DFT results

* LiNbO3-type MnTiO3: LDA magnetization M 0.00 Bohr magnetons per atom
* LaTiO2S (No. 123): LDA (remark: doubtful: it includes the strain energy of another functional's geometry) formation energy from the elements -2.81 eV/atom
* fcc Pd, (110) in-plane biaxial strain of -3%: PBEsol crystal density 12.40 g/cm^3, average nearest-neighbor distance 2.657 Å, d_min(Pd–first shell) 2.657 Å, longest Pd bond length in the first coordination shell 2.854 Å, strain along the (110) plane normal 4.216 %; vs experimental value: unstrained Pd (Fm-3m): density = 12.02 g/cm³ (wrought metal)
* HfZrO4 (No. 123): PBEsol (remark: doubtful) effective mass of electrons 0.80 m0
* NbS2, isolated sheet: PET-OMat-S (machine-learned potential) softest optical mode frequency at q = 0 (negative if unstable) 181.0 cm-1
* CoNi7Si4 (P-3m1): PBE mean atomic volume 11.0 Å^3/atom
* Sc2Al3B3N8 (No. 6): PBEsol effective mass of electrons 1.16 m0
* Ge2Sb2S5 (No. 164): LDA mean atomic volume 20.9 Å^3/atom
* CaBaH4 (No. 187): PET-MAD-S 1.6 (machine-learned potential) softest optical mode frequency at q = 0 (negative if unstable) -454.2 cm-1
* TiNb5N6 (No. 187): vdW-DF2 mean atomic volume 11.3 Å^3/atom
* C11b MoSi2: PBE softest optical mode frequency at q = 0 (negative if unstable) 266.8 cm-1
* TbNi2B2C (No. 139): PBEsol mean atomic volume 10.5 Å^3/atom; vs experimental value: volume = 10.96 Å³/atom (diffraction)
* HfWS3Se (No. 156), using the ReWS3Se cell parameters: LDA density of states at the Fermi level 0.211 states/eV per atom
* TaPbSe2 (No. 187), ε = -3% along [11-20], all other strain components zero: SevenNet-l3i5 (machine-learned potential) (remark: without LO-TO splitting) highest-frequency Γ mode without LO–TO splitting 261 cm-1
* osbornite (TiN): PBE+D3(BJ)-ATM D(E) averaged from about 0.2 eV below to about 0.2 eV above E_F 0.413 states/eV per atom, ⟨v_F⟩ 7.165 10⁵ m/s
* Sc4InN5 (No. 12), under biaxial strain of +2% in the (001) plane, other dimensions fixed: r2SCAN directionally averaged hole effective mass (harmonic mean) 0.559 m0, half-trace of the in-plane stress tensor (compression negative) 9.102 GPa